Computed values

* SbF3 (Ama2): optB86b-vdW a-axis lattice constant 7.188 Å, b 7.364 Å, lattice parameter c 4.831 Å; vs experimental value: a = 7.26, b = 7.46, c = 4.95 Å (diffraction, on the paper's own axes)
* PbFeO(BO3) (Pnma): revTPSS theoretical smallest direct gap 0.80 eV
* VAu2 (Cmcm): revTPSS formation enthalpy -0.1 eV/atom
* K2Si4O9 (P63/m, No. 176): r²SCAN0 cell volume per atom 12 Å3/atom; vs experimental value: volume = 12.00 Å³/atom (diffraction)
* Sn3MgCs2Se8 (P212121, No. 19): HSEsol a-axis lattice constant 7.917 Å, b 12.931 Å, lattice parameter c 18.383 Å; vs experimental value: a = 7.905, b = 12.766, c = 18.474 Å (293 K, diffraction, on the paper's own axes)
* wolframite-type WMgO4 (P2/c, No. 13): SCAN B_0 154 GPa; vs experimental value: bulk modulus = 160 GPa (wolframite, powder, high-pressure x-ray diffraction)
* antifluorite K2Te, r2SCAN+rVV10 optimized structure: LC-ωPBE theoretical electronic band gap 7.5 eV
* CoSb3 skutterudite: HSE06 Debye temperature (Θ_D) 348 K; vs experimental value: Debye temperature = 319 K (skutterudite, 298 K, from elastic constants, 95% dense)
* diamond-cubic Ge: BEEF-vdW zone-centre transverse optical phonon frequency 270 1/cm, longitudinal optical phonon frequency at the Γ point 270 1/cm; vs experimental value: zone-centre TO phonon = 301 cm⁻¹ (300 K), zone-centre LO phonon = 302.6 cm⁻¹
* Ni2YB2C (I4/mmm, No. 139): PBE0 net spin moment 0.0 μB/atom
* α-Bi2Mg3: optB88-vdW modulus of elasticity in shear (isotropic) 14.8 GPa, tensile modulus (isotropic) 39.1 GPa, isotropic Poisson ratio ν 0.324, second-order elastic constant C11 62.3 GPa, second-order elastic constant C12 32.3 GPa, second-order elastic constant C13 18.8 GPa; vs experimental value: shear modulus = 13.4 GPa (resonant ultrasound spectroscopy), Young's modulus = 36 GPa (by resonant ultrasound spectroscopy)
* NiSO4 (Cmcm): revPBE cell volume per atom 12 Å3/atom; vs experimental value: volume = 10.68 Å³/atom (diffraction)
* ZrSe3 (P21/m): PBE0 cell volume per atom 26 Å3/atom; vs experimental value: volume = 23.89 Å³/atom (diffraction)
* KTP-type RbTiO5As: HSE06 theoretical smallest direct gap 5.02 eV
* TiMnO3-I: PBEsol (remark: without LO-TO splitting) highest Γ-point phonon frequency 629 1/cm; vs experimental value: highest zone-centre phonon = 684 cm⁻¹ (ilmenite, ceramic, 300 K, Raman spectroscopy)
* alpha-W2LuKO8: HSEsol formation enthalpy -2.6 eV/atom
* rocksalt LiCl (Fm-3m, No. 225): r²SCAN, Reuss's bound at 300 K B_0 29 GPa; vs experimental value: bulk modulus = 29.8 GPa (rocksalt, 293 K)
* trirutile ZnSb2O6, using the r²SCAN-relaxed structure: evGW0 theoretical electronic band gap 3.5 eV; vs experimental value: band gap = 3.38 eV (tri-rutile, single crystal, optical absorption)
* demicheleite-(Br) (BiSBr): B3LYP (remark: it relaxed far from the starting structure) theoretical smallest direct gap 2.98 eV; vs experimental value: BiSBr (Pnma): smallest direct gap = 1.97 eV (nanostructure, diffuse reflectance)
* GaYBa2Te5 (Cmc21, No. 36): r²SCAN+D4 theoretical electronic band gap 0.8 eV; vs experimental value: band gap = 1.08 eV (powder, diffuse reflectance)
* WCaO4 (I41/a, No. 88): BEEF-vdW second-order elastic constant C33 106 GPa, second-order elastic constant C44 28.6 GPa, second-order elastic constant C66 35.2 GPa; vs experimental value: C33 = 127 GPa (tetragonal, single crystal, 298 K), C44 = 33.61 GPa (300 K, ultrasound velocities), C66 = 38.7 GPa (tetragonal, single crystal, 298 K)
* chalcopyrite AgGaS2 (I-42d): r²SCAN+D3 a-axis lattice constant 5.731 Å, lattice parameter c 10.308 Å; vs experimental value: a = 5.755, c = 10.28 Å (chalcopyrite, 298 K)
* α-BeCl2: PBE cell volume per atom 30 Å3/atom; vs experimental value: volume = 22.58 Å³/atom (diffraction)
* CeTl2P2S7 (P21/c, No. 14): optB88-vdW net spin moment 0.1 μB/atom